## Ca2ZrMnO6 [Fm-3m]
vdW-DF results
remark: not the ground state
calculated band gap Eg: 1.31 eV

## V2MoPd [P4/nmm]
DFT (LDA) results
average DOS within approximately ±0.2 eV of the Fermi level: 0.759 states/eV per atom

## SrCdSSe [R3m]
TM results
volume per atom: 24.8 A^3/atom

## AgCuCo2O4 [P-6m2], using the AgCuFe2O4 cell parameters
PET-OMat-S (machine-learned potential) results
frequency of the lowest Γ-point optical mode (negative values denote imaginary frequencies): 50.86 cm⁻¹

## Li2TlPO4 [I-42m]
DFT (LDA) results
mean electronic dielectric constant ε∞: 3.708
polarization-averaged long-wavelength refractive index: 1.926
ne − no: -0.020

## Pt5S3Se5Te2 [P3m1], at 6 GPa
optB88-vdW results
average DOS within approximately ±0.4 eV of the Fermi level: 0.291 states/eV per atom

## Fe2PdPtNi4B4 [Amm2]
optB88-vdW results
magnetic moment: 0.33 μB per atom

## NiAuBi2 [P-3m1]
DFT-r2SCAN results
crystallographic density Dx: 12.45 g/cm3
mean distance to the closest neighbouring atom: 2.748 Å
lattice constant a: 4.361 Å
lattice parameter c: 5.456 Å
mean bond length between the Bi site and its 6 nearest neighbours: 2.870 Å

## Pd3In [Pm-3m]
WC results
volume per atom: 15.9 A^3/atom

## BaRhO6I [P312], [11-20]–[0001] shear strain: +6.75%
DFT-r2SCAN results
remark: without LO-TO splitting
maximum zone-center phonon frequency (no LO-TO splitting): 678 cm⁻¹

## alpha-Li2O, uniaxial strain ε = +1.5% along [001]
BLYP results
volume per atom: 8.5 A^3/atom
experiment: unstrained Li2O (Fm-3m): volume = 8.22 Å³/atom (diffraction)

## Li3PSe3S [Cm]
PET-MAD-S 1.6 (machine-learned potential) results
bulk modulus B: 31 GPa